DFT results

compound	space group	system	measured	functional	result
LaSb2As3	Amm2	Sn dopant on an As site (SnAs) (next to 6 Sb), (10-10) biaxial strain ε∥ = +1.5% (ordered-cell indexing), 16.7% Sn	-	PBE	lattice constant a 10.87 Å; lattice constant b 4.231 Å; lattice constant c 7.232 Å; mean distance from the doped site to its 6 nearest neighbours 3.060 Å; change in volume per atom 1.727 %
manganese(II) sulfide (MnS)	R-3m	Se dopant on a S site (SeS), sublattice concentration 1/14	-	PBEsol	lattice constant a 3.587 Å; lattice constant c 8.684 Å; mean distance from the doped site to its 6 nearest neighbours 2.626 Å; change in volume per atom 1.024 %
ordered Sn0.25Ge0.125Si0.625	P-42m	Ga dopant on a Ge site (GaGe), sublattice concentration 1/4	-	r2SCAN	lattice constant a 5.735 Å; lattice constant c 5.781 Å; mean distance from the doped site to its 4 nearest neighbours 2.433 Å; change in volume per atom 0.019 %
emplectite (CuBiS2)	-	-	a = 6.141, b = 3.919, c = 14.524 Å (diffraction, on the paper's own axes)	PBEsol	lattice constant a 6.165 Å; lattice constant b 3.879 Å; lattice constant c 14.18 Å
WC-type molybdenum mononitride	-	-	a = 2.86, c = 2.8 Å (Bh (WC type)); MoN (hexagonal): density 9.18 g/cm³ (theoretical (full) density)	PBEsol	lattice constant a 2.842 Å; lattice constant c 2.823 Å; density 9.243 g/cm³; mean distance to the nearest neighbour 2.165 Å; shortest distance between two atoms 2.165 Å
TlIn3SbBi3	Amm2	-	-	PBE	lattice constant a 4.967 Å; lattice constant b 10.01 Å; lattice constant c 9.954 Å
rubidium tetrafluoromanganate(II) (Rb2MnF4)	Fmmm	Al dopant on a Mn site (AlMn), sublattice concentration 1/4	-	PBEsol	lattice constant a 5.976 Å; lattice constant b 5.977 Å; lattice constant c 13.70 Å; mean distance from the doped site to its 6 nearest neighbours 1.839 Å; change in volume per atom 0.423 %
ordered In0.5Al0.5N	Pmn2_1	-	-	PBE	lattice constant a 3.323 Å; lattice constant b 5.899 Å; lattice constant c 5.337 Å; density 5.391 g/cm³; mean distance to the nearest neighbour 1.962 Å; mean distance from In to its 4 nearest neighbours 2.161 Å